Computed values

Within PET-MAD-S 1.6 (machine-learned potential), Pt5CuP [P4/mmm] is found to have a Hill-averaged shear modulus G<sub>H</sub> of 75.20 GPa, a Hill-averaged Young's modulus of 201.4 GPa, an elastic constant C<sub>11</sub> of 292.6 GPa, an elastic constant C<sub>12</sub> of 186.3 GPa, an elastic constant C<sub>13</sub> of 151.6 GPa and an elastic constant C<sub>33</sub> of 316.1 GPa.
Within HSE, Co<sub>6</sub>FePt<sub>2</sub> [C2/m] (remark: doubtful: it includes the strain energy of another functional's geometry) is found to have a heat of formation of -0.2 eV per atom.
Within r²SCAN, Ge<sub>4</sub>Nb<sub>3</sub>TaY<sub>2</sub> [C222] is found to have a computed bandgap of 0.0 eV.
Within HISS, AsTa [I4<sub>1</sub>md] (+1% uniaxial strain along [100]) is found to have a computed bandgap of 0.0 eV.
Within Stillinger-Weber (force field), Cd2HgS3 [P3m1] is found to have a B<sub>0</sub> of 63 GPa.
Within WC, AgBi<sub>2</sub>CuO<sub>2</sub>Se<sub>2</sub> [P-4m2] (remark: doubtful: it includes the strain energy of another functional's geometry) is found to have a heat of formation of -0.6 eV per atom.
Within SevenNet-0 (machine-learned potential), NpP [Fm-3m] is found to have an average volume per atom of 22 Å3/atom.
Within LDA, ThSi2-type YSi2 [I41/amd] is found to have an average volume per atom of 18 Å3/atom. Measurements on YSi2 (P6/mmm) find a volume of 17.71 Å³/atom (diffraction).